- α-SnO (P4/nmm): rev-vdW-DF2 bulk modulus K 39 GPa; vs experimental value: bulk modulus 35 GPa
- monoclinic ordered Na₀.₆Li₀.₄Cl (C2/m): AM05 bulk modulus K 25 GPa
- rock-salt PbSe: r2SCAN+rVV10 bulk modulus K 56 GPa; vs experimental value: bulk modulus 47.7 GPa (cubic, from single-crystal elastic constants)
- MgZnSn2O6 (R3): MACE-MPA-0 (machine-learned potential) bulk modulus K 147 GPa
- cubic NbV (Pm3̄m): GGA-PBE bulk modulus K 172 GPa; vs experimental value: NbV (alloy, Im-3m): bulk modulus 153.8 GPa (from elastic constants measured by in-situ neutron diffraction)
- hexagonal ZnTe (P6₃mc): MACE-MPA-0 (machine-learned potential) bulk modulus K 47 GPa; vs experimental value: ZnTe (zincblende, F-43m): bulk modulus 51 GPa
- cubic Ru (Fm3̄m): AM05 bulk modulus K 347 GPa; vs experimental value: Ru (P63/mmc): bulk modulus 320.8 GPa (300 K)
- tetragonal ordered NaMnAs₀.₅P₀.₅ (P4mm): MACE-MPA-0 (machine-learned potential) (remark: not the ground state) bulk modulus K 33 GPa
- rock-salt LaN: GGA-PBE bulk modulus K 123 GPa; vs experimental value: bulk modulus 135 GPa (rocksalt (B1), powder, 300 K, high-pressure XRD)
- orthorhombic NbTiSi₄ (Amm2): PET-OMat-S (machine-learned potential) bulk modulus K 144 GPa
- rhombohedral ordered Hg₀.₅Cd₀.₅Te (R3m): GGA-PBEsol bulk modulus K 42 GPa
- bct Si (I4/mmm): Tersoff (force field) bulk modulus K 89 GPa; vs experimental value: Si (cubic diamond, Fd-3m): bulk modulus 98 GPa (298 K)
- trigonal ordered ScTeCl₀.₅I₀.₅ (P3m1): PBE+D3(BJ) bulk modulus K 25 GPa
- hcp Ti: optB88-vdW bulk modulus K 116 GPa; vs experimental value: bulk modulus 105.1 GPa (isothermal)
- rhombohedral Ta₈C₅ (R3̄m): MACE-MPA-0 (machine-learned potential) bulk modulus K 275 GPa
- Fe4Co3Mn (P4/mmm): MACE-MPA-0 (machine-learned potential) bulk modulus K 172 GPa